{"compound": "tetragonal SnZnNa₂S₄", "space_group": "I4̄2m", "method": "r²SCAN", "minimum optical phonon frequency ω_min at the Γ point (imaginary modes negative) [cm^-1]": 78.01}
{"compound": "HfSiO4", "space_group": "I41/amd", "measured": "thermal conductivity = 11 W/(m K) (polycrystal, 295 K), thermal conductivity = 13.3 W/(m K) (polycrystal, 97.6% dense, 303 K, laser flash and hot disk)", "method": "GGA-PBEsol", "minimum optical phonon frequency ω_min at the Γ point (imaginary modes negative) [cm^-1]": 135.5, "average κL at 300 K [W m⁻¹ K⁻¹]": 19.26, "lattice thermal conductivity perpendicular to the c axis at 300 K [W m⁻¹ K⁻¹]": 18.72, "κL along the c axis at 300 K [W m⁻¹ K⁻¹]": 20.33, "mean phonon thermal conductivity κph at 300 K, excluding phonon-isotope scattering [W m⁻¹ K⁻¹]": 19.38}
{"compound": "cubic InNi₂Ta", "space_group": "Fm3̄m", "method": "r²SCAN", "E_form [eV/atom]": -0.2}
{"compound": "tetragonal Al₃LaMg₄", "space_group": "P4/mmm", "method": "GGA-PBEsol", "minimum optical phonon frequency ω_min at the Γ point (imaginary modes negative) [cm^-1]": 86.19, "phonon-limited basal-plane resistivity at 300 K [μΩ cm]": 11.36, "c-axis electron-phonon resistivity at 300 K [μΩ cm]": 26.00, "electron-phonon coupling constant λ": 0.237, "300 K electron mean free path [nm]": 14.68}
{"compound": "tetragonal Zn₂Cu₄Y", "space_group": "I4/mmm", "method": "r²SCAN+SOC", "average volume per atom [Å³ per atom]": 14}
{"compound": "tetragonal MoKCs₂BrF₅", "space_group": "I4mm", "system": "biaxially strained by +1.5% in the (001) plane", "method": "HSE", "average volume per atom [Å³ per atom]": 25}
{"compound": "NaCa2CsCl6", "space_group": "R3", "method": "r²SCAN", "average volume per atom [Å³ per atom]": 30}
{"compound": "tetragonal AgYSr₂F₈", "space_group": "I4/mmm", "method": "DD-RSH-CAM", "calculated Eg (direct) [eV]": 9.162}